According to r2SCAN, AlFeSi [P4/nmm] has a V/N of 13.4 Å^3/atom.

According to r2SCAN, CoSe2 [Pnma] has a V/N of 17.4 Å^3/atom. As measured, CoSe2 (Pa-3) has a volume of 16.76 Å³/atom (diffraction).

According to r²SCAN+rVV10, GaAl2MoTe6 [P1] has a V/N of 30.5 Å^3/atom.

At the HSEsol level, RbScCl3 [P63/mmc] shows a V/N of 26.9 Å^3/atom.

According to r2SCAN, NiBa2C2 [P-3m1] has a V/N of 22.8 Å^3/atom.

According to r2SCAN, CaBa3GeN4 [Pnna] has a V/N of 20.2 Å^3/atom.

At the r²SCAN+rVV10 level, Si3As2Se3 [P-1] shows a V/N of 25.4 Å^3/atom.

At the r²SCAN+rVV10 level, Bi3Sn2Cu [P3] shows a V/N of 31.0 Å^3/atom.

According to r2SCAN, MoMgBaO5 [C2/m] has a V/N of 15.8 Å^3/atom.

At the r2SCAN level, Ru2ScGe2 [I4/mmm] shows a V/N of 16.8 Å^3/atom.

At the r²SCAN+rVV10 level, TiMgLuH7 [C2/m] shows a V/N of 8.7 Å^3/atom.

According to r²SCAN+rVV10, TaY2Te5 [P6_3/mmc] has a V/N of 32.2 Å^3/atom.